Calculated properties

Task: estimate the r²SCAN+rVV10 result for the (11-20) facet of AuSiP (R3m).
Answer: IP 5.7 eV

Task: estimate the anisotropic Eliashberg theory in PBEsol result for LiSn3Se4 (I4/mmm).
Answer: superconducting transition temperature from anisotropic Eliashberg theory 5.6 K

Q: What does r²SCAN+rVV10 give for cubic SnTe?
A: The ΔHf is -0.3 eV per atom.
Measurements on SnTe (Fm-3m) find a formation enthalpy of -60.6 kJ/mol (give or take 0.043, at 298 K, by mass spectrometry of the vapour).

Task: estimate the DFT (r2SCAN) result for Ti2Ge (P-62m).
Answer: phonon-limited resistivity at 300 K along the most conductive direction (r2SCAN) 16.21 micro-ohm cm

Q: What does DFT (r2SCAN) give for the (1 1 0) facet of Ag2MgGeTe4 (I-4)?
A: The γ_surf is 0.4 J/m².

Task: estimate the r²SCAN, from the Fermi surface result for Li2LaNb2O7 (I4/mmm).
Answer: average unscreened plasma frequency 2.66 eV

Q: What does DFT (r2SCAN) give for Ba4PtZn3 (Pmm2)?
A: The mean atomic volume is 34 Å3/atom.

Task: estimate the r²SCAN+rVV10 result for ZnInGaO4 (R3m).
Answer: ΔHf -1.9 eV per atom

Task: estimate the DFT (r2SCAN) result for Ga2Hf5N3 (R-3m).
Answer: compression modulus 186 GPa

Q: What does DFT (r2SCAN) give for the (1 0 1) facet of ZrFeCo (Imma)?
A: The γ_surf is 2.3 J/m².

Task: estimate the DFT (r2SCAN) result for the (210) surface of MnGe (P213).
Answer: γ_surf 1.0 J/m²

Task: estimate the DFT (r2SCAN) result for ordered TiGe0.125Si0.875 (P-1).
Answer: r²SCAN fraction of the positive part of CTE(300 K) compensated by modes with γi < 0 0.00 % and direction-averaged CLTE at 300 K (full QHA with r2SCAN) 8.5 ppm/K

Task: estimate the r²SCAN, with independent particles result for MnRuAs (P-62m).
Answer: imaginary part of the film's refractive index at 193 nm 1.82, refractive index n of the film at 193 nm 1.88 and layer thickness d (OD = 3, λ = 193 nm) 58 nm

Q: What does DFT (r2SCAN) give for the (311) surface of PrAg2In (Fm-3m)?
A: The E_vac − EF is 3.6 eV.

Task: estimate the r²SCAN+U result for MgNiP2O7 (C2).
Answer: frequency of the lowest Γ-point optical mode 96 cm⁻¹

Task: estimate the DFT (r2SCAN) result for AuCu3-type YIn3 (Pm-3m).
Answer: London magnetic penetration depth of the defect-free crystal (r2SCAN plus any SOC correction) 37 nm, coherence length ξ of the defect-free superconductor from r2SCAN, with any correction for spin-orbit interaction 826 nm, λep⟨(ħω)²⟩ 88.7 meV² and logarithmic average phonon frequency ω_log in r2SCAN, including any spin-orbit correction 11.2 meV

Q: What does r²SCAN+rVV10 give for Mg3P2 (P4_2/nmc)?
A: The rigidity modulus is 29 GPa and the Young's modulus E is 75 GPa.

Q: What does Boltzmann equation in the hybrid HSE06 give for BaZn2O3 (Cmc21) (temperature: 300)?
A: The average κL at 300 K (HSE06, BTE) is 3.37 W/(m K), the lowest principal lattice thermal conductivity κ_lat at T = 300 K with the HSE06 hybrid functional is 2.80 W/(m K), the max-to-min anisotropy ratio of the phonon thermal conductivity at 300 K from HSE06 BTE calculations is 1.41, the HSE06 mean relative line width of the phonon modes at 300 K from the Peierls-Boltzmann equation is 2.60 % and the wave-like tunneling fraction of κL at 300 K from the Boltzmann transport equation with HSE06 is 7.00 %.

Task: estimate the hybrid DFT (HSE06) result for Ba2CoTeO6 (P-3m1).
Answer: computed energy gap 3.3 eV

Task: estimate the phonons alone in r²SCAN, at 300 K result for Sc3Pt2In3 (P-62m).
Answer: r2SCAN electron mean free path at 300 K 5.5 nm

Q: What does DFT (r2SCAN) give for the (1 0 0) facet of inverse perovskite Sc3AlN?
A: The γ_surf is 1.5 J/m².

Q: What does hybrid DFT (HSE06) give for ZrSnO4 (P2/c)?
A: The net magnetic moment μ is 0.0 μB/atom.

Task: estimate the r²SCAN+rVV10 result for LiCrBr4 (P2/c).
Answer: density 4.22 g/cm^3, energy above the lowest-energy combination of other phases 9 meV per atom and cohesion energy 3.16 eV per atom

Task: estimate the DFT (r2SCAN) result for Mn4RuGa5 (P4/mmm).
Answer: net magnetic moment μ 0.0 μB/atom